compound	symmetry	case	lab value	theory	volume [Å³/atom]
Zn₄Si₃GeO₁₂	P1̄	under 5 GPa pressure	-	PET-OMAD-S (machine-learned potential)	8.4
fcc Ir	Fm-3m	+1.5% biaxial strain in the (110) plane	unstrained Ir (Fm-3m): volume = 14.15 Å³/atom (diffraction)	PET-OMAD-S (machine-learned potential)	14.4